formula  symmetry  system  functional  remark  result  lab value
germanium dioxide  Cc, #9  -  DFT-HSE06  -  calculated energy band gap 5.56 eV  GeO2 (rutile, P42/mnm): band gap 4.6 eV (single crystal, spectroscopic ellipsometry)
Ta2WMoC4  P3m1, #156  in the Ta2WMoN4 lattice  DFT-r2SCAN  doubtful  intrinsic resistivity at 300 K 75.8 μΩ·cm  -